Computed values

crystal, space group, case, method, remark, result, measured
Si5C3, "Pm, monoclinic", "neutral Si vacancy defect (site 2 of 5), supercell of 32 atoms, under silicon-rich conditions", PET-OMAD-S (machine-learned potential), -, defect formation energy 3.8 eV, -
w-boron nitride(11-20) slab, "P63mc, hexagonal", 6.4 Å thick film, HSE06@PBE, -, calculated smallest direct gap 5.513 eV, "BN (hexagonal (layered), P63/mmc): smallest direct gap = 6.42 eV (film, 300 K, photocurrent excitation spectroscopy)"
NbWSi4(100) slab, "C2/m, monoclinic", 12.0 Å thick film, DFT-PBEsol, -, density of states within about 0.2 eV of the Fermi level 0.506 states/eV per atom, -
ordered Si1.5Ge1.5N4, "Pm, monoclinic", "Bi-on-Si substitution (site 3 of 3), site fraction 1/6", DFT-PBEsol, doubtful, change in volume per atom 5.027 %, -
AgAl(11-20) slab, "R-3m, rhombohedral", 7.3 Å thick film, DFT-PBE, -, density of states within about 0.2 eV of the Fermi level 0.340 states/eV per atom, -
ordered AlAs0.5Sb0.5, "P3m1, trigonal", -, PET-OMat-S (machine-learned potential), -, volume 27 Å³/atom, -
GaAlSb2, P3m1, "(11-20) surface, 8.8 Å film", r2SCAN+rVV10, doubtful: it includes the strain energy of another functional's geometry, surface energy 0.6 J/m2, -
Pd3SeS5, -, atomically thin sheet, DFT-r2SCAN, doubtful, electron affinity 5.2 eV, -
HfZr2TiO8, "C222, orthorhombic", -, DFT-r2SCAN, doubtful: it includes the strain energy of another functional's geometry, energy of formation -3.7 eV/atom, -
RhTe, P63/mmc, "neutral Rh-on-Te antisite, 32-atom cell, Rh-rich", DFT-PBE, doubtful: it includes the strain energy of another functional's geometry, defect formation energy 0.6 eV, -
Ga3Al2As3Sb2(100) slab, "I-4m2, tetragonal", 8.4 Å thick film, DFT-PBE, -, ionization energy 4.8 eV, -
TaWGeSi3(010) slab, "Amm2, orthorhombic", 6.9 Å thick film, DFT-PBEsol, -, surface energy 2.3 J/m2, -